Task: estimate the r²SCAN+rVV10 result for Sc2BiTe [R3m, #160].
Answer: mean Bader atomic volume of scandium 13.1 Å³, mean Bader atomic volume of bismuth 39.9 Å³ and mean Bader atomic volume of tellurium 39.3 Å³

Task: estimate the r²SCAN+rVV10 result for Cs3LaAc2Te6 [C2/m].
Answer: electron effective mass mn* (density of states) 1.3 m_e, conduction-band effective DOS at 300 K 3.6e+19 cm^-3, energy distance from the lowest conduction band to the next 0.23 eV, hole mass 0.93 m_e, density-of-states mass md* for holes 1.6 m_e and Nv at 300 K 5.2e+19 cm^-3

Q: What does r2SCAN give for Zr6Fe2Cu [Immm, #71]?
A: The net spin moment is 0.00 Bohr magnetons per atom.

Task: estimate the r²SCAN+rVV10 result for C18H16S2 [P-1, #2].
Answer: E_f -0.02 eV atom⁻¹

Task: estimate the r2SCAN result for Ca3Au [P21/m, #11].
Answer: color coordinate L* 87, CIE a* 0.00, CIELAB b* 3 and chroma in the CIE L*a*b* colour space 3

Task: estimate the r2SCAN result for Sc3Hf4ZrN8 [R-3m, #166].
Answer: ε2 at 3 eV excluding the intraband (Drude) term 1.1 and ε2 at 5 eV excluding the intraband (Drude) term 4.3

Q: What does r²SCAN+U give for NiCr3P6Te2O24 [P1, #1]?
A: The Ni 3d electron count per atom (filled states) is 8.2, the band center ε_3d − E_VBM of occupied Ni states is -2.91 eV, the Cr 3d electron count per atom (filled states) is 4.0, the band center ε_3d − E_VBM of occupied Cr states is -2.59 eV, the P 3p electron count per atom (filled states) is 1.0 and the band center ε_3p − E_VBM of occupied P states is -6.00 eV.

Task: estimate the r2SCAN result for YPt3P [P4mm, #99].
Answer: shear modulus 71.8 GPa, Young's modulus E 190 GPa, ν 0.33, mass density 13.5 g/cm^3, bulk modulus (K) 183 GPa and universal anisotropic index 0.20

Q: What does r2SCAN give for HfCrCo [Amm2, #38]?
A: The Fermi-level density of states is 0.88 per eV per atom.

Task: estimate the r2SCAN result for YMg2SnN [P4/mmm].
Answer: Y 4d electron count per atom (filled states) 2.2, band center ε_4d − EF of occupied Y states -3.30 eV, Sn 5s electron count per atom (filled states) 1.5, band center ε_5s − EF of occupied Sn states -8.08 eV, Sn 5p electron count per atom (filled states) 3.8 and band center ε_5p − EF of occupied Sn states -2.60 eV

Task: estimate the r2SCAN result for Sc6PtP2S3 [C2/m, #12].
Answer: spectral position of the reflectivity minimum 540 nm and R at the reflectance dip 27 %

Task: estimate the r2SCAN result for Ag2Rh3O8 [C2/m, #12].
Answer: Ag-site Vzz 4.81 ×10²¹ V/m² and Ag quadrupolar asymmetry parameter ηQ 0.51

In experiments on In (I4/mmm), the plasma energy is 10.9 eV (unrestricted Drude plus two-Lorentz fit).
Task: estimate the r2SCAN result for In [P63/mmc, #194].
Answer: plasma frequency 9.40 eV, Fermi velocity vF (rms) 14.9 ×10⁵ m/s, ρλ 8.58 ×10⁻¹⁶ Ω m², ħω_p,min 9.06 eV, plasma frequency along the direction where it is highest 10.05 eV and figure of merit ρλ along the optimal transport axis 7.93 ×10⁻¹⁶ Ω m²

Q: What does HSE06 give for CaCr3(P2O7)2 [P21/c, #14]?
A: The size of the largest magnetic moment inside any chromium atomic sphere is 3.21 μ_B.

Q: What does r²SCAN+SOC give for Rb5Li6B11O22 [C2, #5]?
A: The valence-band spin-splitting energy is 1 meV and the SOC-induced conduction-band spin splitting is 0.00 meV.

Q: What does HSE06 give for LiBa2As2 [C2/m, #12]?
A: The computed electronic band gap is 1.18 eV.

Task: estimate the r2SCAN result for LaHfZn17 [R3m, #160].
Answer: computed electronic band gap 0.00 eV

Task: estimate the r2SCAN result for Zr3PN6 [Cmc21, #36].
Answer: mean Bader charge on zirconium atoms 2.45 e, mean Bader charge on phosphorus atoms 3.54 e and mean Bader charge on nitrogen atoms -1.82 e

Task: estimate the r2SCAN result for KNaCdO2 [C2/c, #15].
Answer: r²SCAN bandgap excluding SOC 1.63 eV

Q: What does r²SCAN+rVV10 give for EuY2Te4 [P2/m, #10]?
A: The mean Bader atomic volume of europium is 21.6 Å³, the mean Bader atomic volume of yttrium is 16.4 Å³ and the mean Bader atomic volume of tellurium is 47.7 Å³.

Task: estimate the r²SCAN+U result for CoF2 [P42/mnm].
Answer: first-neighbor distance r(Co–F) 2.02 Å

Task: estimate the r²SCAN+rVV10 result for Na3NpTi2Te6 [C2/m].
Answer: absolute value of the spin moment μS at the Np site (SOC included) 3.60 μ_B, absolute value of the spin moment μS at the Ti site (SOC included) 1.02 μ_B and total ms (with SOC) 5.89 μB per formula unit

Task: estimate the r2SCAN result for HfZr2Co2Pd2As4 [Pm, #6].
Answer: Hf 5d partial density of states at the Fermi level per eV per Hf atom 0.29, Zr 4d partial density of states at the Fermi level per eV per Zr atom 0.46, Co 3d partial density of states at the Fermi level per eV per Co atom 0.69, Pd 4d partial density of states at the Fermi level per eV per Pd atom 0.13, As 4s partial density of states at the Fermi level per eV per As atom 0.007 and As 4p partial density of states at the Fermi level per eV per As atom 0.13

Q: What does r2SCAN give for Na2Ti2Bi2O [I4/mmm]?
A: The Na-site Vzz is 0.22 ×10²¹ V/m², the Na quadrupolar asymmetry parameter ηQ is 0.20, the Na quadrupolar coupling magnitude is 0.543 MHz, the highest pure quadrupole resonance frequency of sodium is 0.273 MHz, the Ti-site Vzz is 4.58 ×10²¹ V/m² and the Ti quadrupolar asymmetry parameter ηQ is 0.29.

Task: estimate the r2SCAN result for Rb2RhNp3O12 [P-1, #2].
Answer: E_hull 67 meV/atom, E_coh 5.52 eV atom⁻¹, mass density 6.26 g/cm^3 and ΔHf (incl. SOC) -2.553 eV atom⁻¹

Q: What does r²SCAN+rVV10 give for C20H20N4O6S2 [P-1, #2]?
A: The electron effective mass mn* (density of states) is 4.7 m_e, the conduction-band effective DOS at 300 K is 2.6e+20 cm^-3, the energy distance from the lowest conduction band to the next is 0.12 eV, the hole mass is 14 m_e, the density-of-states mass md* for holes is 8.4 m_e and the Nv at 300 K is 6.1e+20 cm^-3.

Task: estimate the r2SCAN result for CoNiGe2 [Pmc21].
Answer: maximum spin moment within an atomic sphere 0.33 μ_B

Q: What does r2SCAN give for the 193Ir Mössbauer parameters of Hf4MnIr3 [I4/mmm, #139]?
A: The average isomer shift relative to Ir metal is 1.49 mm/s.

Task: estimate the r2SCAN result for Ta2GaSb3 [P-4m2].
Answer: ratio of absorption cross-section to particle volume for a small sphere suspended in water at wavelengths of 400 to 700 nm 6.6 μm²/μm³ and ratio of absorption cross-section to particle volume for a small sphere suspended in water at wavelengths of 700 to 1350 nm 3.2 μm²/μm³

Task: estimate the r2SCAN result for DyY3V4O16 [C222, #21].
Answer: first-neighbor distance r(V–O) 1.71 Å, first-neighbor distance r(Dy–O) 2.30 Å and first-neighbor distance r(Y–O) 2.30 Å

Task: estimate the r2SCAN result for Pd2AgSb [Fm-3m].
Answer: E_f -0.29 eV atom⁻¹

Q: What does r2SCAN give for ZnS2 [Pa-3, #205]?
A: The dE_g/dP is 3.8 meV/GPa, the computed V(dE_g/dV) is -0.30 eV, the computed slope of the minimum direct gap vs. ln(V/V0) is 3.60 eV and the bulk modulus (K) is 80.8 GPa.